ordered HgSe0.125Te0.875 in P3m1, trigonal
functional: Stillinger-Weber (force field)
lowest optical phonon at the zone centre (negative if imaginary): 14.08 cm⁻¹

Ca1 O6 Rh2 in P-31m, trigonal
functional: DFT-HSE06
remark: doubtful
volume: 12.6 Å³/atom

Cd2HgSSe2 in P3m1
functional: MACE-MPA-0 (machine-learned potential)
shear modulus (Hill average): 12.75 GPa
Young's modulus (Hill average): 34.68 GPa
elastic constant C11: 62.87 GPa
elastic constant C12: 32.41 GPa
elastic constant C13: 28.29 GPa
elastic constant C33: 68.17 GPa

Mg2C3 in Pnnm
functional: DFT-r2SCAN
volume: 12.5 Å³/atom

Ga7P4Sb3 in R3m
functional: r2SCAN+SOC
remark: doubtful: it includes the strain energy of another functional's geometry
formation energy: -0.31 eV/atom

CaPb3F8 in Pm-3m
functional: DFT-r2SCAN
volume: 16.3 Å³/atom

KAgSO4 in I-4
functional: DFT-PBEsol
volume: 18.6 Å³/atom

Hf2ZrN in Cmmm, +1.2% uniaxial strain along [010]
functional: DFT-r2SCAN
density of states within about 0.2 eV of the Fermi level: 0.428 states/eV per atom
mean Fermi velocity: 4.176 10⁵ m/s
energy relative to the unstrained cell: 1.761 meV/atom
uniaxial stress, positive in tension: 2.621 GPa

C1 Rb1 in Immm, orthorhombic
functional: DFT-HSE06
volume: 30.6 Å³/atom

S1 Ti2 Y1 in R3m, rhombohedral, constrained to the Ti2InS lattice
functional: HSEsol
calculated band gap: 0.00 eV

8H-zinc sulfide, under biaxial strain of -0.8% in the (11-20) plane
functional: DFT-PBEsol
lowest optical phonon at the zone centre (negative if imaginary): 32.73 cm⁻¹
mean electronic relative permittivity: 6.078
long-wavelength refractive index (mean over directions): 2.465
experimental value: unstrained ZnS (cubic, F-43m): refractive index = 2.35 (at 633 nm, bulk, mean index); unstrained ZnS (phase not stated): electronic permittivity = 5.2 (optical dielectric constant)

Ba1 Cu1 Ge2 in R-3m, rhombohedral
functional: MGGAC
mean Fermi velocity: 6.590 10⁵ m/s

cubic Laves phase ZrNi2
functional: DFT-r2SCAN
volume: 13.8 Å³/atom
experimental value: volume = 13.78 Å³/atom (diffraction)

Fe2 La1 Si2 in I4/mmm, tetragonal
functional: DFT-r2SCAN
remark: doubtful
density: 6.265 g/cm³
mean distance to the nearest neighbour: 2.446 Å
lattice constant a: 4.040 Å
lattice constant c: 9.964 Å
mean distance from the Fe site to its 4 nearest neighbours: 2.256 Å
experimental value: a = 4.059, c = 10.163 Å (powder X-ray diffraction)

Rb2GaF5 in P4/mmm
functional: DFT-r2SCAN
static dielectric constant: 5.4

Cd3 Se7 Zn4 in R3m, rhombohedral
functional: DFT-PBEsol
mean electron effective mass: 0.07 m_e

Se2 Te2 V1 W1 in P3m1, trigonal
functional: SCAN+rVV10
net magnetic moment: 0.16 μB/atom

Ge1 Mg2 O6 Sn1 in C2/m, monoclinic
functional: SevenNet-l3i5 (machine-learned potential)
volume: 10.4 Å³/atom

Ag1 La2 Pt4 Zn3 in C222, orthorhombic
functional: PET-MAD-S 1.6 (machine-learned potential)
formation energy: -0.83 eV/atom

Ag2 Cd1 O4 in I4_1/a, tetragonal
functional: r2SCAN+D3(BJ)-ATM
calculated band gap: 1.11 eV

Ag1 Ca1 Co1 Ge2 in F222, orthorhombic
functional: PBEsol+DMFT
largest lasting moment of a d shell in the paramagnet: 0.680 μB
largest instantaneous moment of a d shell: 1.517 μB
mass enhancement of the quasiparticles: 1.908

RbSrSbCl6 in P312
functional: DFT-r2SCAN
remark: without LO-TO splitting
highest zone-center phonon frequency: 242 cm-1

Cu1 Sn1 in P6/mmm, hexagonal
functional: DFT-PBEsol
lowest optical phonon at the zone centre (negative if imaginary): 30.67 cm⁻¹

Ba3TiSe5 in I4/mcm
functional: DFT-HSE06
calculated band gap: 1.79 eV